Ti2TaVSi4 (space group Pmmm), [010] axis strained uniaxially by +1.5% / r²SCAN / lattice constant a 3.510 Å / lattice constant b 4.459 Å / lattice constant c 7.412 Å / density 6.298 g/cm³ / mean distance to the nearest neighbour 2.533 Å / shortest distance from Ta to its first shell of neighbours 2.595 Å
Ag3Au (space group Cmmm), on the lattice of Ag3In / GGA-PBEsol / mean distance to the nearest neighbour 2.840 Å / mean distance from the Au site to its 10 nearest neighbours 2.934 Å
GaVC2 (space group P3m1) / GGA-PBE / density of states within about 0.2 eV of the Fermi level 0.287 states/eV per atom
Fe2Co2Ni (space group R3m) / GGA-PBE / density of states within about 0.2 eV of the Fermi level 0.949 states/eV per atom / spin polarisation near the Fermi level -57.40 % / largest spin moment on one atom 2.546 μB
ordered WSe0.25Te1.75 (space group Pm), +4.5% equibiaxial strain in (001), other strain components zero / r²SCAN+D3(BJ) / mean distance to the nearest neighbour 2.739 Å / shortest distance from W to its first shell of neighbours 2.667 Å / longest distance from W to its first shell of neighbours 3.000 Å
ordered MoS0.25Te1.75 (space group Pm) / rev-vdW-DF2 / hole mass (harmonic mean over directions) 3.147 m_e
FeSb2 (space group Pnnm), -1.5% biaxial strain in the (010) plane / MACE-MPA-0 (machine-learned potential) / energy relative to the unstrained cell 5.832 meV/atom / mean in-plane stress, positive in tension -3.173 GPa
Ba4Bi3 (space group I-43d) / SevenNet-0 (machine-learned potential) / volume 44.5 Å³ per atom; vs experiment: volume 41.94 Å³/atom (diffraction)